Computed values

* Al2AsSb (space group Ima2, no. 46): LAK theoretical band gap 1.2 eV
* In4AlP5 (space group R3m, no. 160), -1.2% (10-10) biaxial strain: DFT-PBE c-axis length 50.23 Å, density 4.283 g/cm³, average nearest-neighbor distance 2.499 Å, shortest P–neighbor distance in the first coordination shell 2.358 Å, longest center-to-vertex distance in the P coordination polyhedron 2.572 Å, perpendicular strain ε⊥ along the (10-10) normal 0.875 %
* Gd2O3 (space group Ia-3): PBE+U magnetic moment 2.8 Bohr magnetons per atom
* YGaO3 (space group C2/m, no. 12): MACE-MPA-0 (machine-learned potential) energy difference ΔE with respect to the Pnma phase 121.7 meV per atom
* CdMoCl6 (space group R-3m, no. 166): rev-vdW-DF2 magnetic moment 0.2 Bohr magnetons per atom
* Cu4Zn4AsP3 (space group P-43m, no. 215), -3% (001) biaxial strain: DFT-PBEsol density of states within about 0.4 eV of the Fermi energy 0.100 states/eV per atom
* InGaAsSb (space group Pm, no. 6): rSCAN theoretical band gap 0.0 eV
* Nb2CAs MAX phase, (0001) biaxial strain, ε∥ = +1.5%, ε⊥ = 0: MACE-MPA-0 (machine-learned potential) strain energy per atom 8.556 meV per atom, mean in-plane normal stress in the tension-positive convention 5.995 GPa
* Ta2O4Te (space group C2/m), at 6 GPa: DFT-PBE V/N 17 Å³/atom
* CrOBr, ultrathin sheet: DFT-PBEsol electron affinity (EA) 4.7 eV
* SnSiO4 (space group P21/c, no. 14), +1.2% (001) biaxial strain: DFT-r2SCAN theoretical lowest direct band-gap energy E_dir 2.792 eV
* γ-TiCu (space group P4/nmm, no. 129): DFT-PBE density of states within about 0.2 eV of the Fermi energy 0.624 states/eV per atom, Fermi velocity averaged over the Fermi surface 3.779 10⁵ m/s
* cubic GaN: DFT-PBEsol directionally averaged hole effective mass (harmonic mean) 0.353 m0 [experiment: GaN (P63mc): hole mass 0.6 m_e (density-of-states)]
* BePb4SSe4 (space group I4mm, no. 107): PET-MAD-S 1.6 (machine-learned potential) (remark: doubtful: it includes the strain energy of another functional's geometry) heat of formation -0.5 eV atom⁻¹
* InNaS (space group P4/mmm, no. 123): DFT-PBE density 3.365 g/cm³, average nearest-neighbor distance 2.710 Å, a-axis length 3.968 Å, c-axis length 5.324 Å, mean S-site bond distance (CN = 6) 2.758 Å
* Ba2YTaO6 (space group P4/mmm, no. 123), uniaxially strained by +2% along [110]: DFT-PBEsol (remark: doubtful) electron effective mass 0.63 m0
* Ag2CuAl9 (space group P4/mmm): DFT-r2SCAN V/N 16 Å³/atom
* B-Ta2O5, -1.2% (001) biaxial strain: DFT-r2SCAN theoretical lowest direct band-gap energy E_dir 3.895 eV [experiment: unstrained Ta2O5 (Amm2): band gap 4.0 eV (powder, diffuse reflectance)]
* CsPbBr2Cl (space group P4/mmm, no. 123), +1.6% (100) biaxial strain: PBEsol0 theoretical lowest direct band-gap energy E_dir 3.236 eV [experiment: unstrained CsPbBr2Cl (alloy, Pnma): band gap 2.59 eV]
* orthorhombic NiGe (space group Pnma, no. 62): DFT-PBE a-axis length 5.407 Å, b 3.477 Å, c-axis length 5.828 Å, density 7.962 g/cm³, average nearest-neighbor distance 2.353 Å, shortest Ni–neighbor distance in the first coordination shell 2.353 Å [experiment: a = 5.381, b = 3.428, c = 5.811 Å (on the paper's own axes)]
* GeSiO4 (space group C2221), +2% uniaxial strain along [001]: DFT-PBE theoretical lowest direct band-gap energy E_dir 4.229 eV
* GeSiC2 (space group Pmm2, no. 25): DFT-PBEsol heat of formation 0.6 eV atom⁻¹
* Hf3MoN4 (space group Cmmm, no. 65): DFT-PBEsol Debye temperature ΘD from the average sound velocity 543.3 K
* AlB3P4 (space group Imm2, no. 44): PBE+D3(BJ) density 2.243 g/cm³, average nearest-neighbor distance 1.914 Å, a-axis length 3.343 Å, b 13.55 Å, c-axis length 5.992 Å, d_avg (P site to first-shell neighbours) 1.916 Å
* CsBeNiF6 (space group Imma, no. 74): DFT-r2SCAN magnetic moment 0.0 Bohr magnetons per atom
* BaSrTi2O6 (space group Pmm2, no. 25), +1% (100) biaxial strain: RPBE theoretical lowest direct band-gap energy E_dir 2.310 eV [experiment: BaSrTi2O6 (alloy, Pm-3m): smallest direct gap 3.96 eV (film, optical transmittance)]
* BaPtF6 (space group R-3, no. 148): DFT-PBEsol electron effective mass 2.60 m0
* HfN (space group Fm-3m), on the lattice of NbN: SCAN density of states within about 0.2 eV of the Fermi energy 0.271 states/eV per atom, Fermi velocity averaged over the Fermi surface 11.99 10⁵ m/s
* Sc2In2Al3N7 (space group R3m, no. 160), -1.5% (0001) biaxial strain: DFT-PBEsol electron effective mass 0.50 m0
* Ta5NbN6 (space group Cm, no. 8), uniaxially strained by +1% along [100]: DFT-r2SCAN V/N 11 Å³/atom
* Pt3Al4 (space group C2/m, no. 12): DFT-PBEsol (remark: doubtful) a-axis length 11.55 Å, b 3.834 Å, c-axis length 5.768 Å, angle between the a and c axes of the conventional cell 110.2 degrees
* NaCrSe2 (space group R-3m): MACE-MPA-0 (machine-learned potential) heat of formation -0.8 eV atom⁻¹